1. BaLuF5 [I4/mcm]: DFT (r2SCAN) net magnetic moment 0.00 μB per atom
2. Cu3Au-type HfPt<sub>3</sub>: BEEF-vdW net magnetic moment 0.00 μB per atom
3. MnAuTe<sub>4</sub> [No. 10]: DFT (r2SCAN) net magnetic moment 0.67 μB per atom
4. zirconium triiodide (ZrI<sub>3</sub>) [No. 193]: r2SCAN+D4 formation energy -1.12 eV per atom [observed: formation enthalpy -431 kJ/mol (hexagonal)]
5. Tl2CoFeTe4 [I-42m]: DFT (r2SCAN) formation energy -0.14 eV per atom
6. BaCaFeN<sub>2</sub> [No. 12]: DFT (r2SCAN) volume 19.7 Å³ per atom
7. ZnCr2F12 [R-3]: r2SCAN+U energy to give off F2 0.96 eV per molecule, mass that the first step gives off as F2 4.8 %
8. KAl(SO4)2 [P-3m1], compare: structure: DFT (PBE) volume in PBE 14.51 Å³ per atom, formation energy in PBE -1.834 eV per atom [observed: KAl(SO4)2 (P321): volume 12.72 Å³/atom (diffraction)]
9. CsPd<sub>2</sub>P<sub>2</sub> [No. 139]: r2SCAN+rVV10 formation energy -0.52 eV per atom
10. ZrIrGe [No. 62]: DFT (PBE) density 11.58 g/cm³, energy above competing phases -91 meV/atom, cohesive energy 6.64 eV/atom, states at Fermi level 0.64 per eV per atom
11. YFe2Br [P-3m1]: r2SCAN+rVV10 density 5.43 g/cm³, energy above competing phases 83 meV/atom, cohesive energy 4.58 eV/atom, states at Fermi level 0.32 per eV per atom
12. RuMoF<sub>6</sub> [No. 148]: r2SCAN+rVV10 computed band gap 0.24 eV
13. CaZrTeO<sub>6</sub> [No. 149], compare: mixture: LDA against the same mixture energy in LDA above the mixture of its competing phases 60 meV per atom
14. BiInS<sub>2</sub> [No. 11]: derived from the RPA on formation and cohesion (on PBEsol's orbitals) formation energy per S atom by the RPA -1.00 eV
15. UNiBi<sub>2</sub> [No. 129]: DFT (PBEsol) largest atomic moment 1.96 μB, magnetisation 0.00 T, size of the spin polarisation at Fermi level 0.0 %, lead of parallel spins over the best other order -43 meV per magnetic atom
16. PdPtTe4 [P-3m1]: DFT (r2SCAN) energy given off on taking up O2 3.00 eV per molecule, mass that the first step takes up as O2 5.3 %
17. Li2FeO3 [C2/c]: r2SCAN+U lead of parallel spins over the best other order -11 meV per magnetic atom
18. MgCo2O4 [Fd-3m]: r2SCAN+U net magnetic moment 0.00 μB per atom
19. Gd<sub>2</sub>Re<sub>2</sub>Si<sub>2</sub>C [No. 12]: DFT (r2SCAN) density 10.31 g/cm³, energy above competing phases -41 meV/atom, cohesive energy 6.38 eV/atom, states at Fermi level 0.49 per eV per atom
20. NaRuWO6 [F-43m]: DFT (r2SCAN) volume 12.2 Å³ per atom
21. orthorhombic copper(II) sulfide [No. 63]: DFT (PBE) volume 17.2 Å³ per atom [observed: volume 16.71 Å³/atom (8 K, diffraction)]
22. strontium fluoroiodide (SrIF) [No. 129]: HSEsol volume 26.4 Å³ per atom
23. CeOsSi2 [Cmcm]: DFT (PBE) volume 18.6 Å³ per atom
24. LaCo<sub>2</sub>Ni<sub>3</sub> [No. 65]: DFT (r2SCAN) net magnetic moment 0.72 μB per atom
25. BaLu2F8 [I-42m]: DFT (PBE) formation energy -3.64 eV per atom
26. Cs<sub>2</sub>P<sub>2</sub>S<sub>6</sub> [No. 71]: hybrid DFT (HSE06) computed band gap 2.91 eV
27. Na<sub>4</sub>CoO<sub>3</sub> [No. 9]: DFT (r2SCAN) computed least direct gap 1.34 eV
28. SiCO<sub>4</sub> [No. 82]: hybrid DFT (HSE06) computed band gap 9.17 eV
29. LiLa<sub>2</sub>NiO<sub>6</sub> [No. 148]: r2SCAN+U formation energy -2.50 eV per atom
30. CoScF<sub>6</sub> [No. 5]: r2SCAN+U computed least direct gap 2.60 eV
31. NaAgO<sub>2</sub> [No. 12]: DFT (r2SCAN) formation energy -0.79 eV per atom
32. Mn<sub>3</sub>CBi [No. 221]: DFT (r2SCAN) formation energy 0.04 eV per atom